DFT results

We ran DFT-HSE06 on GaN and found that its theoretical band-gap energy is 3.20 eV. When it is measured, the band gap is 3.36 eV (bulk).
We ran an optimally tuned hybrid with spin-orbit coupling on cubic double perovskite Ba₂ScTaO₆ and found that its theoretical band-gap energy is 5.20 eV. As measured, it has a band gap of 4.66 eV (powder, diffuse reflectance).
When Pb₂BiMgTiNbO₉ in P3c1 is calculated with DFT-HSE06, the theoretical band-gap energy is 4.14 eV.
When TaW₃ in P4/mmm is calculated with DFT-PBEsol, the theoretical band-gap energy is 0.00 eV.
We ran optB86b-vdW on GeS₂F₁₂ in Pnnm and found that its theoretical band-gap energy is 5.11 eV.
When Ba₃Ta₂Nb₄Si₄O₂₆ in Cm is calculated with DFT-HSE06, the theoretical band-gap energy is 4.37 eV.
We ran DFT-HSE06 on Pb₅Cu₂Se₆ in R3̄m (remark: without spin-orbit coupling) and found that its theoretical band-gap energy is 0.34 eV.
We ran DD-r2SCANH with spin-orbit coupling on GaO in P6₃/mmc and found that its theoretical band-gap energy is 2.95 eV.